When unstrained SrRuO3 (orthorhombic perovskite, Pnma) is measured, the density is 6518 kg/m³.
Q: What does PBEsol give for tetragonal perovskite SrRuO₃ (No. 140) (+1% biaxial strain in the (001) plane)?
A: The unit cell dimension a is 5.536 Å, the lattice parameter c is 7.839 Å, the crystallographic density Dx is 6.543 g cm⁻³, the nearest-neighbor distance averaged over all atoms is 2.086 Å, the minimum distance from O to its nearest neighbors is 1.960 Å and the distance from oxygen to the furthest atom in its first coordination sphere is 1.988 Å.

Q: What does GW (G0W0 from PBE) give for trigonal ordered Ga₀.₅Al₀.₅N (No. 156)?
A: The computed band gap Eg is 4.30 eV.

Q: What does PBEsol give for tetragonal YRu₂P₂ (No. 139)?
A: The DOS near EF (about ±0.2 eV) is 0.374 states/eV per atom.

Task: estimate the r²SCAN result for monoclinic In₇AlN₆Sb₂ (No. 6).
Answer: mean atomic volume 19.4 Å³ per atom

Task: estimate the PBEsol result for WRu (R-3m).
Answer: mean atomic volume 14.6 Å³ per atom

Task: estimate the PBE result for SrCaCu2Sb2 (P-3m1) (+1% uniaxial strain along [0001]).
Answer: computed band gap Eg 0.00 eV

Q: What does LDA give for hexagonal AlCu (No. 187) (+2.4% biaxial strain in the (0001) plane)?
A: The wavenumber of the lowest-lying optical phonon at the Brillouin zone centre (negative if imaginary) is 186.7 1/cm.

Task: estimate the revPBE result for tetragonal SrBaRhO₄ (No. 107) (remark: doubtful).
Answer: DOS near EF (about ±0.2 eV) 0.562 states/eV per atom, DOS spin polarization near EF -24.65 % and max. atomic spin moment ms 0.429 μ_B

When KO4I (I41/a) is measured, the formation enthalpy is -467.2 kJ/mol (298 K).
Task: estimate the MACE-MPA-0 (machine-learned potential) result for tetragonal scheelite KO₄I.
Answer: ΔHf -0.93 eV per atom

Q: What does PBE give for tetragonal V₂CN (No. 123) (-1.6% biaxial strain in the (110) plane)?
A: The wavenumber of the lowest-lying optical phonon at the Brillouin zone centre (negative if imaginary) is 178.0 1/cm.

Q: What does PBEsol give for an ultrathin sheet of MoSe₂?
A: The computed smallest direct gap is 1.581 eV.

Q: What does PET-OMat-S (machine-learned potential) give for Ta8Nb2C5 (C2/m) (+3% uniaxial strain along [100])?
A: The mean atomic volume is 14.2 Å³ per atom.

Task: estimate the LDA result for orthorhombic ordered W₀.₅Mo₀.₅Co (No. 65).
Answer: DOS near EF (about ±0.2 eV) 0.599 states/eV per atom and mean magnitude of the group velocity on the Fermi surface 4.904 10⁵ m/s

Q: What does r2SCAN+rVV10 give for orthorhombic Ba₂TiPbO₆ (No. 38) (-3% uniaxial strain along [100])?
A: The average electron effective mass is 0.76 m_e.

Measurements on SiO2 (P42/mnm) at ambient pressure find an optical gap of 8.75 eV (single crystal, 290 K, optical absorption threshold).
Q: What does HSE06@PBE give for quartz (SiO₂) (No. 152) (at 10 GPa)?
A: The computed smallest direct gap is 8.309 eV.

Task: estimate the PBEsol result for tetragonal La₂Mn₃AuSi₄ (No. 115).
Answer: computed band gap Eg 0.00 eV